Computed values

Within rVV10, K4Nb2S11 (space group Pca21) is found to have a lattice constant a of 13.163 Å, a b-axis length of 7.406 Å and a c of 17.968 Å. When K4Nb2S11 (Pca21) is measured, a = 13.107, b = 7.471, c = 17.966 Å (293 K, diffraction, on the paper's own axes).

antifluorite Mg2Pb was studied in BEEF-vdW, where its ΔEf equals 0.00 eV per atom. When Mg2Pb (Fm-3m) is measured, the formation enthalpy is -52.72 kJ/mol.

Within optB86b-vdW, the barium silver tin sulfide BaAg2SnS4 (space group I222) is found to have a V/N of 24.8 Å³ per atom. Experiment gives it a volume of 24.78 Å³/atom (diffraction).

Within r2SCAN+rVV10, fcc Ca (space group Fm-3m) is found to have a stiffness matrix element C33 of 22.8 GPa, a stiffness matrix element C44 of 16.5 GPa and a stiffness matrix element C66 of 16.5 GPa. Measurements on it find a C44 of 14 GPa (single crystal).

Within PET-OMAD, Reuss's bound at 300 K, on a structure that the potential relaxed and DFT didn't, diamond (C) is found to have a bulk modulus B of 407 GPa. Experimentally, C (Fd-3m) has a bulk modulus of 443 GPa (diamond).

Within AM05, the molybdenum germanide Mo5Ge3 (space group P6_3/mcm) is found to have a ΔEf of -0.08 eV per atom.

Within r2SCANh, the potassium gadolinium fluoride K3GdF6 (space group P2_1/c) is found to have a ΔEf of -3.55 eV per atom.

Within PBEsol, the thallium mercury sulfide Tl2Hg3S4 (space group C2/c) is found to have a ΔEf of -0.23 eV per atom.

CaFeSi2O6 (space group C2/c) was studied in r2SCAN0, where its V/N equals 11.1 Å³ per atom. Experimentally, CaFeSi2O6 (C2/c) has a volume of 11.27 Å³/atom (297 K, diffraction).

Within PBEsol, green phase BaTm2CuO5 is found to have a static relative permittivity of 20.3. When it is measured, the static permittivity is 12.8 (ceramic, microwave frequency).

Within HSE06+D3, rock-salt EuSe (space group Fm-3m) is found to have a lattice constant a of 6.088 Å. When EuSe (Fm-3m) is measured, a = 6.191 Å.

iridarsenite (IrAs2) was studied in PBE, where its ΔEf equals -0.47 eV per atom.

monoclinic HfO2 was studied in r2SCANh, where its V/N equals 11.5 Å³ per atom. As measured, it has a volume of 11.53 Å³/atom (diffraction).

Within r2SCANh, magnesite (MgCO3) (space group R-3c) (remark: of the electrons alone, at long wavelengths) is found to have an optical refractive index of 1.62 and a linear birefringence of 0.170. In the lab, MgCO3 (R-3c) shows a refractive index of 1.65 (magnesite, at 589 nm, mean of the principal indices) and a size of the birefringence of 0.202 (magnesite, single crystal, at 589 nm).

Within HSE06, francisite (BiCu3O2(SeO3)2Cl) (on the r2SCAN+U+rVV10 structure) (remark: on the structure from r²SCAN+U+rVV10, of the electrons alone, at long wavelengths) is found to have an optical refractive index of 2.00 and a linear birefringence of 0.0876.

Within BLYP, cubic Hf3N4 is found to have a ΔEf of -1.44 eV per atom.

Within vdW-DF2, A-type Pr2O3 (space group P-3m1) is found to have a V/N of 17.1 Å³ per atom. In experiments on Pr2O3 (P321), the volume is 15.40 Å³/atom (diffraction).

CsCl-type CsBr (space group Pm-3m) was studied in revPBE+D3, where its lattice constant a equals 4.364 Å. As measured, CsBr (Pm-3m) has a = 4.286 Å (CsCl type, 298 K).

high-temperature GeS2 was studied in r2SCAN+rVV10, where its V/N equals 25.8 Å³ per atom. Measurements on GeS2 (P21/c) find a volume of 25.78 Å³/atom (diffraction).

YTe3 (space group Cmcm) was studied in r2SCAN, corrected for spin-orbit coupling, where its ΔEf equals -1.05 eV per atom.

KCu4AsS4 (space group P2_1) was studied in HSE06+D3, where its calculated band gap equals 2.29 eV.

Within r2SCAN+rVV10, ThOTe (space group P4/nmm) is found to have a lattice constant a of 4.129 Å and a c of 7.642 Å. In experiments on it, a = 4.118, c = 7.549 Å (PbFCl type).

Within vdW-DF3-opt2, CsBiGeS4 (space group P2_1/c) is found to have a V/N of 28.1 Å³ per atom. When CsBiGeS4 (P21/c) is measured, the volume is 28.72 Å³/atom (153 K, diffraction).

γ-Sn3N4 was studied in HSEsol, where its ΔEf equals 0.11 eV per atom.